Simulation summary

[PET-OMAD-S (machine-learned potential)] orthorhombic CdZnHfMg (Pmmm, orthorhombic): V/N = 18.8 Å³/atom
[SevenNet-l3i5+D3(BJ) (machine-learned potential)] orthorhombic ZnLi₂GeS₄ (Fmm2, orthorhombic): V/N = 19.3 Å³/atom; vs observed: ZnLi2GeS4 (Pc): volume 19.84 Å³/atom (296 K, diffraction)
[GFN1-xTB (tight binding)] monoclinic Al₂Ga₂NP₃ (Cm, monoclinic), +1% equibiaxial strain in (100): V/N = 19.7 Å³/atom
[r2SCAN] cubic BiRhSe (P2₁3, cubic), at 1.5 GPa: V/N = 21.0 Å³/atom